How well do first-principles methods describe C4H3KO4 (Pbcm)?

### Volume
| source | value | notes |
|---|---|---|
| r2SCAN+rVV10 | 11.2 Å³/atom | calculated |
| lab | 11.51 Å³/atom | 25 K, diffraction |